Calculated properties

NaSbTe2 (P3m1)
functional: HSE06@PBE
calculated minimum vertical band gap: 0.678 eV
measured: NaSbTe2 (alloy, Fm-3m): band gap = 0.47 eV

Ge3C (P-3m1)
functional: AM05
remark: doubtful
density of states within about 0.2 eV of the Fermi energy: 0.105 states/eV per atom